Calculated properties

| crystal | space group | functional | remark | result | experiment |
|---|---|---|---|---|---|
| CdZn4O5 | Cmc21 | HSE06 | - | calculated direct band gap 2.10 eV | - |
| CsSmSiS₄ | No. 19 | HSE06 | 4f levels left out | calculated direct band gap 3.84 eV | - |
| kesterite Cu₂ZnSnSe₄ | - | r2SCAN+rVV10 | - | calculated direct band gap 0.09 eV | band gap 1.04 eV |
| gadolinium yttrium oxide (Gd₃YO₆) | No. 206 | HSE06 | - | calculated direct band gap 5.32 eV; calculated band gap with SOC 5.25 eV | - |
| beta-PbO | No. 57 | HSE06+D3 | - | calculated direct band gap 3.20 eV; crystal density 10.03 g/cm³; energy above the convex hull of competing phases 10 meV per atom | density 9640 kg/m³, or 9.64 g/cm³ (yellow, 298 K); PbO (P4/nmm): smallest direct gap 2.84 eV (300 K, optical absorption) |
| ZnInAsSe | R3m | HSE06 | - | calculated direct band gap 0.95 eV; calculated band gap with SOC 0.82 eV; crystal density 5.32 g/cm³; energy above the convex hull of competing phases 46 meV per atom | - |
| lead gallium oxide (PbGa₂O₄) | No. 40 | HSE06 | - | calculated direct band gap 4.80 eV | - |
| ZnAl₂GeN₄ | No. 31 | HSE06 | - | calculated direct band gap 4.42 eV; calculated band gap with SOC 4.42 eV | - |
| potassium lead oxide (K₂Pb₂O₃) | No. 199 | HSE06 | - | calculated direct band gap 2.36 eV; calculated band gap with SOC 1.66 eV | - |
| SrCa₃La₂Bi₂O₁₂ | No. 1 | r2SCANh | - | calculated direct band gap 4.13 eV; crystal density 6.26 g/cm³; energy above the convex hull of competing phases 4 meV per atom | - |
| elpasolite Cs₂NaHoCl₆ | - | HSE06 | 4f levels left out | calculated direct band gap 6.65 eV | - |
| magnesium manganese titanium oxide (Mg₂MnTiO₅) | No. 46 | r2SCAN+U | - | calculated direct band gap 2.98 eV | - |
| barium niobium oxide (Ba₅Nb₃O₁₃) | No. 176 | HSE06 | - | calculated direct band gap 3.49 eV | - |
| copper tantalum oxide (CuTaO₃) | No. 12 | PBE0 | - | calculated direct band gap 3.81 eV; crystal density 6.88 g/cm³; energy above the convex hull of competing phases 8 meV per atom | CuTaO3 (R-3c): band gap 2.23 eV (powder, diffuse reflectance) |
| magnesium manganese sulfide (Mg₆MnS₈) | No. 225 | HSE06 | - | calculated direct band gap 1.65 eV | - |
| Ag₂ZnSiO₄ | No. 7 | HSE06 | - | calculated direct band gap 2.33 eV | - |
| Mg4CdSe5 | R3m | HSE06 | - | calculated direct band gap 2.65 eV | - |
| Na₃Zn₂SbO₆ | No. 12 | r2SCAN | - | calculated direct band gap 2.95 eV | - |
| Ga₂GeTe | No. 122 | HSE06 | - | calculated direct band gap 0.96 eV; calculated band gap with SOC 0.77 eV; crystal density 5.27 g/cm³; energy above the convex hull of competing phases -18 meV per atom | - |
| Li₂B₂S₅ | No. 63 | HSE06 | - | calculated direct band gap 3.53 eV | - |
| beta-ZnMoO₄ | - | HSE06 | - | calculated direct band gap 3.49 eV | band gap 3.22 eV (wolframite) |
| Sr₂SiO₄ | No. 74 | HSE06 | - | calculated direct band gap 4.81 eV | - |
| cadmium tin fluoride (CdSnF₆) | No. 148 | HSE06 | - | calculated direct band gap 6.25 eV | - |
| SrMg2Al2N4 | Cm | r2SCANh | - | calculated direct band gap 3.94 eV; calculated band gap with SOC 3.80 eV; crystal density 3.71 g/cm³; energy above the convex hull of competing phases 15 meV per atom | - |